Simulation summary

Al4As3P (P-43m) by PET-OMAD-S (machine-learned potential) (remark: without LO-TO splitting) => top optical phonon 391 cm⁻¹
AgCuCl2 (P3m1), constrained to the AgCuBr2 lattice by LDA => elastic constant C33 56.51 GPa, elastic constant C44 8.65 GPa
ErNbO4 (I-4m2), (001) in-plane biaxial strain of +4.5% by SevenNet-0 (machine-learned potential) => volume 15.5 Å³ per atom
CdZn3S4 (P3m1) by GW (G0W0@PBE) => calculated band gap 2.70 eV [measured: Cd0.25Zn0.75S (alloy, P63mc): band gap = 3.2 eV (film, optical absorption)]
Pt3P (I-4) by PET-OMat-S (machine-learned potential) => volume 15.6 Å³ per atom
FeCo7 (P4/mmm) by PBE => calculated band gap 0.00 eV
Ba3SrTi2O8 (Amm2), on the lattice of Ba3SrZr2O8 by PBE => hole mass (harmonic mean over directions) 2.453 m_e
Sc4InN5 (C2/m) by PBEsol => energy of formation -1.62 eV per atom
SnSiSe4 (C2), -1.5% biaxial strain in the (010) plane by PBEsol => longest distance from Si to its first shell of neighbours 2.298 Å, strain normal to the (010) plane 1.102 %
In4Ga2As3Sb3 (C2), under uniaxial strain of +1.2% in the [001] direction by r2SCAN => volume 29.7 Å³ per atom
PbSnHfTiO6 (F-43m), external pressure of 6 GPa by HSE03 => calculated smallest direct gap 2.838 eV
ZrMoN2 (P3m1), +3.38% shear, axes [0001] and [1-100] by PBEsol => density of states within about 0.4 eV of the Fermi level 0.408 states/eV per atom, energy relative to the unstrained cell 8.761 meV/atom, shear stress 7.470 GPa
AuCl, two-dimensional structure, biaxial in-plane strain ε = +0.5% by HSE06 => ionization potential 6.55 eV
PbHgSeTe (R3m), at 0.5 GPa by LDA => density of states within about 0.2 eV of the Fermi level 0.296 states/eV per atom, mean Fermi velocity 6.481 10⁵ m/s
AuGaGeTe4 (Ama2) by PBEsol => density of states within about 0.4 eV of the Fermi level 0.498 states/eV per atom
KCr4Mn3O12 (Im-3) by PBE+U => net moment 1.10 μB per atom